Computed values

Compound  Space group  Functional  Calculated direct band gap [eV]  measured
Pb3ZnSeTe3  Cm  DFT (PBEsol)  0.430  -
CaCdZn2Se4  Pmm2  r2SCAN meta-GGA  1.764  -
ordered In0.25Ga0.75N  P-4m2  HSE06 hybrid DFT  2.048  In0.25Ga0.75N (alloy, P63mc): band gap = 2.55 eV (film, 105 nm, 295 K, optical transmission)
ordered AlP0.8Sb0.2  R3m  MGGAC  1.760  -